When Ti2W2RuCu3 in I4mm, #107 is calculated with PBEsol, the mean density of states in a window of roughly ±0.2 eV centred on E_F is 0.787 states/eV per atom. We ran PBEsol on Si2C3 in R3m, #160 (at 9 GPa) and found that its mean density of states in a window of roughly ±0.2 eV centred on E_F is 0.058 states/eV per atom. When TiMoS2Se2 in P3m1, #156 (on the lattice of WMoS2Se2) is calculated with PBE+D3(BJ), the mean density of states in a window of roughly ±0.2 eV centred on E_F is 0.256 states/eV per atom. When TiSSe in P3m1, #156 is calculated with PBE+D3(BJ), the mean density of states in a window of roughly ±0.2 eV centred on E_F is 0.252 states/eV per atom and the average Fermi velocity is 3.671 10⁵ m/s. When AuCu2Sn in Pmmn (+1.12% shear strain between [001] and [010]) is calculated with PBEsol, the mean density of states in a window of roughly ±0.2 eV centred on E_F is 0.258 states/eV per atom, the elastic strain energy is 0.102 meV per atom and the shear component of the stress tensor is 0.221 GPa. When NbTaCSi in R3m, #160 is calculated with r²SCAN, the mean density of states in a window of roughly ±0.2 eV centred on E_F is 0.631 states/eV per atom and the average Fermi velocity is 5.156 10⁵ m/s. We ran LDA on Re3Ru5 in Pmm2 and found that its mean density of states in a window of roughly ±0.2 eV centred on E_F is 0.737 states/eV per atom. When HfTa2NbN4 in Cmmm, #65 is calculated with PBEsol, the mean density of states in a window of roughly ±0.2 eV centred on E_F is 0.383 states/eV per atom. When a 2D slab of Pd2SeTe (on the lattice of Ni2SeTe) is calculated with optB88-vdW, the mean density of states in a window of roughly ±0.2 eV centred on E_F is 0.824 states/eV per atom. When Nb2AlC MAX phase in P6_3/mmc, #194 (at 3 GPa) is calculated with revPBE+SOC, the mean density of states in a window of roughly ±0.2 eV centred on E_F is 0.401 states/eV per atom. When α-tin in Fd-3m, #227 is calculated with r²SCAN, the mean density of states in a window of roughly ±0.2 eV centred on E_F is 0.027 states/eV per atom, the arithmetic mean of the Voigt and Reuss shear moduli is 25.57 GPa, the VRH Young's modulus is 64.15 GPa, the stiffness matrix element C11 is 67.67 GPa, the stiffness matrix element C12 is 31.53 GPa and the stiffness matrix element C44 is 32.26 GPa. Experiment gives it a C11 of 69 GPa (cubic, single crystal), a C12 of 29 GPa (diamond) and a C44 of 32 GPa (inelastic neutron scattering data). Experiment gives Sn (I41/amd) a Young's modulus of 55 GPa (polycrystal, rolled). Experiment gives Sn (β, I41/amd) a shear modulus of 18.4 GPa (293 K). We ran AM05 on RuRh in C2 and found that its mean density of states in a window of roughly ±0.2 eV centred on E_F is 0.912 states/eV per atom. When As in Pm-3m is calculated with PBE (remark: doubtful), the mean density of states in a window of roughly ±0.2 eV centred on E_F is 0.437 states/eV per atom. We ran revPBE on fluorite-type nickel disilicide and found that its mean density of states in a window of roughly ±0.2 eV centred on E_F is 0.307 states/eV per atom and its average Fermi velocity is 6.842 10⁵ m/s. When PdFe in Pm-3m (on the lattice of CoFe) is calculated with PBEsol, the mean density of states in a window of roughly ±0.2 eV centred on E_F is 1.317 states/eV per atom, the average Fermi velocity is 3.138 10⁵ m/s, the near-E_F spin polarization is -74.63 % and the largest on-site spin moment is 2.693 Bohr magnetons. Experimentally, unstrained PdFe (P4/mmm) has an ordered moment of 3.01 μB (for Fe, extrapolated from room temperature to 0 K, by neutron diffraction). We ran r²SCAN on V2AlC MAX phase in P63/mmc (+2% uniaxial strain along [0001]) and found that its mean density of states in a window of roughly ±0.2 eV centred on E_F is 0.545 states/eV per atom, its elastic strain energy is 4.346 meV per atom and its uniaxial stress σ (positive in tension) is 5.836 GPa.